Simulation summary

Formula; Symmetry; Case; Functional; Remark; Result; experimental value
NbC; #71; -; PBEsol; -; "average DOS within approximately ±0.4 eV of the Fermi level 0.360 states/eV per atom; Drude plasma energy ħω_p averaged over directions 7.550 eV; mean ρ0 × λ over crystal directions 7.145 10⁻¹⁶ Ω m²"; -
GeCr2SiSe6; -; neutral Cr vacancy in a sheet, 30-atom cell, from the pure elements; PBE; -; formation enthalpy 3.18 eV; -
InGaSe2; #164; 2D sheet, 4 layers; PBEsol+D3(BJ); -; valence band maximum below the vacuum level 5.49 eV; -
Ti3CN2; P-3m1; (10-10) surface, 10.4 Å film; PET-OMat-S (machine-learned potential); -; specific surface energy 3.00 J m-2; -
AgTaO3; #167; (11-20) face, 8.2 Å film; LDA; -; electron affinity (EA) 4.53 eV; -
Eu3Ni4In4; #217; -; PBEsol; doubtful; "average DOS within approximately ±0.4 eV of the Fermi level 1.565 states/eV per atom; spin polarization near the Fermi level 60.31 %"; -
K2Al2ZrO6; #166; -; PBE; -; εs 11.8; -
HgGeSe2; #31; (100) face, 7.8 Å film; PW91; doubtful: it includes the strain energy of another functional's geometry; specific surface energy 0.20 J m-2; -
In2Te2S; #8; (010) face, 4.3 Å film; r²SCAN+SOC; doubtful: it includes the strain energy of another functional's geometry; specific surface energy 0.26 J m-2; -
PtCoO2; R-3m; Cu substituting for Co, 14.3% Cu; PBEsol; -; "average DOS within approximately ±0.4 eV of the Fermi level 0.363 states/eV per atom; spin polarization near the Fermi level -15.48 %; maximum atom-resolved spin moment 0.638 μ_B"; -
YSc2N3; #10; -; PBE; -; "lattice parameter a 5.706 Å; unit cell dimension b 3.296 Å; unit-cell parameter c 8.068 Å"; -
YTaO4; #4; (100) face, 10.2 Å film; HSE06@PBE; -; calculated minimum vertical band gap 4.854 eV; bulk YTaO4 (C2/c): optical gap = 5.0 eV (single crystal, absorption edge from Tauc plots of polarized transmittance)
NbP; #109; -; PBEsol; -; cell volume per atom 15.5 Å3/atom; -
BiSbSe2Te; #160; 2D sheet, 2 layers; LDA; doubtful; valence band maximum below the vacuum level 4.97 eV; -
anti-CdI2-type Ta2C; -; B_C defect, 1 in 9; PBEsol; doubtful: the average over energy may be far from the value at the Fermi level itself, and can even change the other way; average DOS within approximately ±0.4 eV of the Fermi level 0.316 states/eV per atom; -
Cd2Zn2S3Te; #156; (11-20) face, 6.1 Å film; PBEsol; -; specific surface energy 0.26 J m-2; -
InGaN2; #156; C_N defect (next to 1 Ga and 3 In), under +0.75% of biaxial strain in the (0001) plane (on the ordered crystal's own axes), 1 in 18; LDA; -; ΔE_sub 3.90 eV; -
Li4Ag8ZnGa3; Pm-3m; -; PBEsol; -; calculated energy band gap 0.00 eV; -
HfZr2N4; #74; -; revPBE; -; ΔEf -1.67 eV/atom; -
YScInN3; #156; (11-20) face, 5.0 Å film; HSE06; -; calculated energy band gap 1.14 eV; -
NbTi; #65; (100) face, 6.4 Å film; rev-vdW-DF2; -; work function 3.77 eV; -
TiCrN2; P-6; -; PBEsol; -; "average DOS within approximately ±0.4 eV of the Fermi level 0.420 states/eV per atom; spin polarization near the Fermi level 11.91 %; maximum atom-resolved spin moment 0.286 μ_B"; -
MgZnAl4Se8; #216; -; PBE; -; cell volume per atom 22.7 Å3/atom; -
MoFe2B4; Immm; -; PBEsol; -; total magnetic moment per atom 0.20 μB/atom; -